Q: What does PET-MAD-S 1.6+D3(BJ) (machine-learned potential) give for In₂Al₂P₃Sb (space group Amm2) (Ima2 ordered phase)?
A: The B_0 is 66 GPa.

Q: What does DFT-PBEsol give for cubic K2SnCl6 (space group Fm-3m) (-1% uniaxial strain along [111])?
A: The volume per atom is 27.2 Å^3/atom.
As measured, unstrained K2SnCl6 (Fm-3m) has a volume of 27.64 Å³/atom (diffraction).

Task: estimate the SCAN result for a sheet of TiSSe (on the lattice of MoSSe) (remark: doubtful).
Answer: CBM depth below vacuum 5.72 eV

Q: What does GW (G0W0 from LDA) give for STO (SrTiO₃) (space group Amm2) (+3% [001] uniaxial strain, lateral dimensions fixed)?
A: The calculated E_g (direct) is 4.580 eV.
Measurements on unstrained SrTiO3 (cubic perovskite, Pm-3m) find a smallest direct gap of 3.77 eV (single crystal, 300 K, spectroscopic ellipsometry).

Q: What does DFT-PBE give for HoCo3Ga2 (space group P6/mmm)?
A: The lattice parameter along the a axis is 8.948 Å and the unit-cell parameter c is 3.837 Å.

Task: estimate the mBJ result for sodium chromite (NaCrO₂) (space group C2/m) (remark: doubtful).
Answer: electron effective mass 1.94 mₑ

Q: What does DFT-PBE give for rocksalt niobium monocarbide (remark: without LO-TO splitting)?
A: The highest Γ-point phonon frequency is 517 1/cm.
In experiments on it, the zone-centre TO phonon is 17 THz (zone-centre optical mode, TO and LO not distinguished).

Q: What does DFT (LDA) give for Ga₂Al₃PSb₄ (space group R3m) (-1% isotropic strain within the (0001) plane) (remark: doubtful: the gap is so narrow that the bands may be crossed or inverted)?
A: The calculated E_g (direct) is 0.097 eV.

Task: estimate the PET-OMAD-S (machine-learned potential) result for PbZn2PAs (space group P4mm).
Answer: volume per atom 22.9 Å^3/atom

Task: estimate the DFT-PBEsol result for the Ag-Cu-Sn compound Ag₃Cu₃Sn₂ (space group Pm) (-3% equibiaxial strain in (001), other strain components zero).
Answer: calculated energy band gap 0.00 eV

Task: estimate the DFT-PBE result for the tungsten molybdenum oxide WMoO₄ (space group P2/c).
Answer: formation enthalpy -1.90 eV atom⁻¹

Q: What does DFT-r2SCAN give for W2Mo2SeTe7 (space group Pm) (+6.75% shear strain between [010] and [001])?
A: The density of electronic states g(E) within roughly 0.4 eV on either side of the Fermi level is 0.250 states/eV per atom.

Task: estimate the DFT-PBEsol result for Sr₂TiN₂I₂ (space group I4/mmm) (at 10 gigapascals).
Answer: lattice parameter along the a axis 4.063 Å, unit-cell parameter c 16.06 Å, density 6.327 g/cm³, mean distance to the closest neighbouring atom 2.433 Å and first-shell ⟨d⟩ at the I site 2.913 Å

Q: What does HSE06@PBE give for Hf3ZrO8 (space group P-42m) (-3.6% biaxial strain in the (001) plane)?
A: The calculated energy band gap is 6.31 eV.

Task: estimate the DFT-r2SCAN result for the indium gallium aluminum phosphide InGaAlP₃ (space group Cm) (+0.8% isotropic strain within the (100) plane) (remark: doubtful).
Answer: electron effective mass 0.36 mₑ

Q: What does rev-vdW-DF2 give for a sheet of GeSb₂Se₄ (under an in-plane biaxial strain of +1.2%) (remark: doubtful)?
A: The E_vac − E_F is 5.87 eV.